First-principles data

TaC2 [P6/mmm]
functional: r2SCAN meta-GGA
density of states within about 0.2 eV of the Fermi level: 0.430 states/eV per atom
mean Fermi velocity: 7.970 10⁵ m/s

fluorite-type PtGa2 [Fm-3m], -1% uniaxial strain parallel to [001]
functional: HSE06 hybrid DFT
density of states within about 0.2 eV of the Fermi level: 0.318 states/eV per atom
mean Fermi velocity: 12.77 10⁵ m/s
energy relative to the unstrained cell: 0.409 meV/atom
uniaxial stress, positive in tension: -0.609 GPa

Cd2Pb2AsP2Sb [C2]
functional: HSE06 hybrid DFT
density of states within about 0.2 eV of the Fermi level: 0.019 states/eV per atom

BaAgCuZn [R3m]
functional: r2SCAN meta-GGA
density of states within about 0.2 eV of the Fermi level: 0.519 states/eV per atom
Drude plasma energy (mean over directions): 4.986 eV
Drude plasma energy (in the basal plane): 5.768 eV
Drude plasma energy (along c): 2.835 eV
resistivity times mean free path, ρλ (mean over directions): 14.71 10⁻¹⁶ Ω m²
resistivity times mean free path, ρλ (in the basal plane): 11.71 10⁻¹⁶ Ω m²

Ti4N [Pm-3m], on the lattice of Zr4N
functional: r2SCAN meta-GGA
density of states within about 0.2 eV of the Fermi level: 1.009 states/eV per atom
spin polarisation near the Fermi level: -30.62 %
largest spin moment on one atom: 1.011 μB

GeHgSeTe [P-6m2]
functional: rVV10
density of states within about 0.2 eV of the Fermi level: 0.085 states/eV per atom

Ge3C [P3m1], -2.4% biaxial strain in (10-10), no Poisson relaxation
functional: DFT-LDA
density of states within about 0.2 eV of the Fermi level: 0.209 states/eV per atom
mean Fermi velocity: 4.584 10⁵ m/s
energy relative to the unstrained cell: 16.44 meV/atom
mean in-plane stress, positive in tension: -6.799 GPa

Rh2Ge [P-62m], lattice parameters set to Pd2Ge values
functional: rSCAN
density of states within about 0.2 eV of the Fermi level: 1.111 states/eV per atom

gupeiite (triiron silicide)
functional: r²SCAN+SOC
density of states within about 0.2 eV of the Fermi level: 0.737 states/eV per atom
largest spin moment on one atom: 2.618 μB
largest orbital moment on one atom, in size: 0.053 μB
lab value: ordered moment 1.2 μB (for Fe)

TaMo4 [I4/m], +3.6% biaxial strain in (001), no Poisson relaxation
functional: DFT-LDA
density of states within about 0.2 eV of the Fermi level: 0.533 states/eV per atom

AuCu [Pmmn]
functional: r2SCAN meta-GGA
density of states within about 0.2 eV of the Fermi level: 0.254 states/eV per atom
mean Fermi velocity: 10.28 10⁵ m/s
Drude plasma energy (mean over directions): 7.801 eV
resistivity times mean free path, ρλ (mean over directions): 9.428 10⁻¹⁶ Ω m²

SrZnGa [P63/mmc]
functional: vdW-DF3-opt1
density of states within about 0.2 eV of the Fermi level: 0.684 states/eV per atom

TiN (titanium nitride) [Pm-3m]
functional: DFT (PBEsol)
remark: doubtful: two programs disagree under PBEsol
density of states within about 0.2 eV of the Fermi level: 0.730 states/eV per atom

GaAl3N2Sb2 [P3m1]
functional: LDA+SOC
density of states within about 0.2 eV of the Fermi level: 0.241 states/eV per atom

ZrIrCoAl [F-43m], +2.4% biaxial strain in the (001) plane
functional: HISS
density of states within about 0.2 eV of the Fermi level: 0.202 states/eV per atom
spin polarisation near the Fermi level: 100 %
largest spin moment on one atom: 1.690 μB
energy relative to the unstrained cell: 14.94 meV/atom
mean in-plane stress, positive in tension: 6.555 GPa

Nb4N2SnS [P-6m2]
functional: rVV10
density of states within about 0.2 eV of the Fermi level: 0.767 states/eV per atom

MgAlIn2 [I-4m2], under biaxial strain of -3% in the (001) plane
functional: r2SCAN meta-GGA
density of states within about 0.2 eV of the Fermi level: 0.376 states/eV per atom
mean Fermi velocity: 13.64 10⁵ m/s
mean in-plane stress, positive in tension: -0.961 GPa

ZrW2S2Se4 [P-3m1]
functional: optB88-vdW
density of states within about 0.2 eV of the Fermi level: 0.371 states/eV per atom
shear modulus (Hill average): 27.36 GPa
Young's modulus (Hill average): 66.86 GPa
elastic constant C11: 126.5 GPa
elastic constant C12: 20.24 GPa
elastic constant C13: 16.46 GPa

Ti6O [P-31m], under biaxial strain of -2% in the (11-20) plane
functional: DFT (PBEsol)
density of states within about 0.2 eV of the Fermi level: 0.762 states/eV per atom
energy relative to the unstrained cell: 9.349 meV/atom
mean in-plane stress, positive in tension: -5.149 GPa

LaSnO [P4/nmm]
functional: MS2
density of states within about 0.2 eV of the Fermi level: 0.228 states/eV per atom

Ga2NP [R3m], +2% uniaxial strain along [1-100], other dimensions held
functional: WC
density of states within about 0.2 eV of the Fermi level: 0.076 states/eV per atom

Ca3GaO [Pm-3m]
functional: r²SCAN+rVV10
density of states within about 0.2 eV of the Fermi level: 0.660 states/eV per atom

ordered ScTe0.5S0.5 [R3m], under biaxial strain of +2% in the (11-20) plane
functional: DFT (PBEsol)
remark: doubtful: the average over energy may be far from the value at the Fermi level itself, and can even change the other way
density of states within about 0.2 eV of the Fermi level: 0.218 states/eV per atom

ReAg8 [I4/mmm]
functional: AM05
density of states within about 0.2 eV of the Fermi level: 0.624 states/eV per atom
spin polarisation near the Fermi level: -20.82 %
largest spin moment on one atom: 1.819 μB